Computed values

Ni2P (P-62m); PBE; formation energy: -0.49 eV/atom; vs lab value: formation enthalpy = -44 kcal/mol (298 K)
rhombohedral BiI₃ (R3̄, rhombohedral); PBEsol; lattice constant a: 7.575 Å; lattice constant c: 20.891 Å; vs lab value: a = 7.498 Å (BiI3 type)
Hg₆Cs₂S₇ (P4₂nm, tetragonal); r²SCAN+rVV10; cohesive energy: 2.38 eV per atom
orthorhombic GaLiSe₂; HSEsol; calculated least direct gap: 3.22 eV; vs lab value: band gap = 3.13 eV (295 K, optical transmittance)
SnVRh₂ (I4/mmm, tetragonal); B3LYP; volume: 15.9 Å³/atom; vs lab value: volume = 15.04 Å³/atom (diffraction)
InBr3 (C2/m); r²SCAN+D3; lattice constant a: 6.751 Å; lattice constant b: 11.684 Å; lattice constant c: 6.726 Å; cell angle β: 109.07 degrees; vs lab value: a = 6.646, b = 11.641, c = 6.633 Å (diffraction, on the paper's own axes)
zinc-blende AlSb; PBEsol, at 300 K with vibrations, on the crystal relaxed again in that; volume: 29.4 Å³/atom; vs lab value: volume = 28.86 Å³/atom (diffraction)
Bi6Cu3S10I (Pnma); r²SCAN+D3; volume: 23.6 Å³/atom; vs lab value: volume = 23.98 Å³/atom (296 K, diffraction)
Eu (Im3̄m, cubic); PBEsol (remark: in its own antiferromagnetic order); net magnetic moment: 0.00 μB/atom
orthoferrite YbFeO3 (Pnma); revPBE+D3; lattice constant a: 5.459 Å; lattice constant b: 7.444 Å; lattice constant c: 5.215 Å; vs lab value: a = 5.557, b = 7.57, c = 5.231 Å (powder XRD, on the paper's own axes)
CrP₄ (C2/c, monoclinic); PBE; spin moment of Cr: 0.00 μB
zinc-blende CuCl (F4̄3m, cubic); PBEsol; formation energy: -0.41 eV/atom; vs lab value: formation enthalpy = -136.8 kJ/mol (298 K)
Nb₃Se₅Cl₇ (P2₁/m, monoclinic); r2SCAN; calculated band gap: 1.35 eV; vs lab value: band gap = 1.49 eV (monoclinic, 300 K)
CdCl2-type CoCl₂ (R3̄m, rhombohedral); BEEF-vdW; formation energy: -0.74 eV/atom; vs lab value: formation enthalpy = -325.5 kJ/mol (CdCl2 type)
Ag5IO6 (R-3c), on the r2SCAN structure; r²SCAN0; calculated band gap: 2.09 eV; vs lab value: band gap = 1.4 eV (optical)
CrBr₃ (R3̄, rhombohedral); HSE06+D3 (remark: D3 may have made this false); volume: 25.5 Å³/atom; vs lab value: volume = 25.74 Å³/atom (diffraction)
CsB₃O₅ (P2₁2₁2₁, orthorhombic); B3LYP; formation energy: -2.64 eV/atom
spinel Sc₂ZnS₄; optB86b-vdW; volume: 20.5 Å³/atom
B2 AlRu; PET-OMATPES (a learned potential that was trained on r²SCAN), at its own relaxed structure and not DFT's; formation energy: -0.72 eV/atom; vs lab value: formation enthalpy = -124 kJ/mol (give or take 0.017, by direct synthesis calorimetry)
rock-salt InTe; revPBE+D3; volume: 29.1 Å³/atom; vs lab value: volume = 29.22 Å³/atom (diffraction)
GaAgTe₂ (I4̄2d, tetragonal); vdW-DF3-opt2; calculated least direct gap: 0.13 eV; vs lab value: band gap = 1.32 eV (chalcopyrite, 298 K, direct)
Pt₂Ho (Fd3̄m, cubic); revTPSS; formation energy: -1.08 eV/atom
antifluorite Na₂Se; r2SCAN; lattice constant a: 6.768 Å; vs lab value: a = 6.809 Å (antifluorite)
Co₃V (P6₃/mmc, hexagonal); PBE+D3; lattice constant a: 4.924 Å; lattice constant c: 12.004 Å; vs lab value: a = 5.032, c = 12.27 Å (diffraction)
AlGdO₃ perovskite; PBEsol; lattice constant a: 5.310 Å; lattice constant b: 7.426 Å; lattice constant c: 5.228 Å; vs lab value: a = 5.29, b = 7.44, c = 5.25 Å (powder XRD, on the paper's own axes)
CsErZnTe3 (Cmcm); HSE06, corrected for spin-orbit coupling (remark: 4f levels left out); calculated band gap: 1.91 eV; vs lab value: band gap = 2.12 eV (orthorhombic, approximate)
HfCs₂F₆ (P3̄m1, trigonal); r²SCANh (remark: the highest of several in any direction); LO phonon at Γ: 537 cm⁻¹
α-BeH₂; OFR2; lattice constant a: 4.070 Å; lattice constant b: 8.904 Å; lattice constant c: 7.620 Å; vs lab value: a = 4.16, b = 9.082, c = 7.707 Å (diffraction, on the paper's own axes)
gamma-Ni₂SiO₄; PBEsol; lattice constant a: 8.015 Å; vs lab value: a = 8.044 Å (spinel, single crystal, single-crystal X-ray diffraction)
VCl3 (R-3); r2SCAN; lattice constant a: 6.140 Å; lattice constant c: 18.158 Å; vs lab value: a = 6.02, c = 17.38 Å (DO5)
TiS₃ (P2₁/m, monoclinic); rVV10; calculated band gap: 0.32 eV; vs lab value: band gap = 0.9 eV (77 K, photocurrent spectroscopy)
antifluorite Mg₂Si; PBEsol; formation energy: -0.16 eV/atom; vs lab value: formation enthalpy = -67 kJ/mol